Simulation summary

orthorhombic Ni<sub>6</sub>In<sub>2</sub>BiSb (Pmm2)
functional: PBEsol
bulk modulus: 135 GPa

cubic NaLiS (F-43m)
functional: PBE+D3
bulk modulus: 35 GPa

monoclinic SnGe<sub>2</sub>O<sub>6</sub> (C2)
functional: rigid-ion Morse (force field)
bulk modulus: 8 GPa

monoclinic WMoSe<sub>2</sub>Te<sub>2</sub> (Pm)
functional: PET-OMat-S+D3(BJ) (machine-learned potential)
bulk modulus: 50 GPa

LuAlGa2O6 (Cm)
functional: MACE-MPA-0+D3(BJ) (machine-learned potential)
bulk modulus: 140 GPa

rhombohedral AgCuBr<sub>2</sub> (R3m)
functional: PET-OMat-S (machine-learned potential)
bulk modulus: 34 GPa

rhombohedral InAlO<sub>3</sub> (R32)
functional: PBEsol
bulk modulus: 201 GPa

Hg5STe4 (Imm2)
functional: Stillinger-Weber (force field)
bulk modulus: 47 GPa

monoclinic Pb<sub>8</sub>SSe<sub>3</sub>Te<sub>4</sub> (C2/m)
functional: PBEsol
bulk modulus: 50 GPa

triclinic Zr<sub>2</sub>SnSiO<sub>8</sub> (P-1)
functional: MACE-MPA-0 (machine-learned potential)
bulk modulus: 197 GPa

CdMgSSe (Pmm2)
functional: PBE
bulk modulus: 50 GPa

monoclinic In<sub>2</sub>AlGaS<sub>3</sub>Se (Pm)
functional: PBEsol
bulk modulus: 34 GPa

Rb2AgSb (Cmcm)
functional: PET-OMat-S (machine-learned potential)
bulk modulus: 14 GPa

tetragonal HfZrGeSiO<sub>8</sub> (I-4)
functional: SevenNet-l3i5 (machine-learned potential)
bulk modulus: 219 GPa

cubic AlGa<sub>3</sub>P<sub>4</sub> (P-43m)
functional: PBE
bulk modulus: 79 GPa

monoclinic In<sub>5</sub>GaAs<sub>6</sub> (Cm)
functional: PET-OMat-S (machine-learned potential)
bulk modulus: 50 GPa

trigonal Ga<sub>12</sub>Te<sub>9</sub>SeS<sub>2</sub> (P31m)
functional: PET-MAD-S 1.6+D3(BJ) (machine-learned potential)
bulk modulus: 28 GPa

triclinic In<sub>2</sub>Ga<sub>4</sub>P<sub>2</sub>SbAs<sub>3</sub> (P1)
functional: PET-OMAD-S (machine-learned potential)
bulk modulus: 61 GPa

Zn5S4Se (R3m)
functional: PBEsol
bulk modulus: 75 GPa

hexagonal In<sub>2</sub>TeSe (P6<sub>3</sub>mc)
functional: LDA
bulk modulus: 27 GPa

tetragonal Al<sub>2</sub>AsPO<sub>8</sub> (I-4)
functional: MACE-MPA-0 (machine-learned potential)
bulk modulus: 23 GPa

rhombohedral Mg<sub>4</sub>ZnO<sub>5</sub> (R-3m)
functional: SevenNet-l3i5 (machine-learned potential)
bulk modulus: 145 GPa

BaHfTe3 (Pnma)
functional: PET-OMat-S (machine-learned potential)
bulk modulus: 42 GPa

B2 YIn
functional: PBEsol
bulk modulus: 64 GPa

tetragonal Al<sub>5</sub>P<sub>4</sub>As (I-4)
functional: PBE
bulk modulus: 80 GPa

La3Pt3In2Ga (Amm2)
functional: PET-MAD-S 1.6 (machine-learned potential)
bulk modulus: 83 GPa

monoclinic Pd<sub>3</sub>PtGe<sub>2</sub>Si<sub>2</sub> (Pm)
functional: PET-MAD-S 1.6 (machine-learned potential)
bulk modulus: 141 GPa

hexagonal Al<sub>4</sub>As<sub>2</sub>S<sub>3</sub> (P-6m2)
functional: PET-OMAD-S (machine-learned potential)
bulk modulus: 78 GPa

rock-salt scandium nitride (Fm-3m)
functional: LDA
bulk modulus: 226 GPa
expt.: bulk modulus = 221 GPa (powder, synchrotron XRD in a diamond anvil cell to 53.9 GPa)

trigonal GaAl<sub>3</sub>N<sub>3</sub>P (P3m1)
functional: PBE
bulk modulus: 144 GPa

monoclinic HfSnGe<sub>2</sub>O<sub>8</sub> (Cm)
functional: PBE
bulk modulus: 162 GPa

monoclinic CuGaSSe (Cc)
functional: PBEsol
bulk modulus: 78 GPa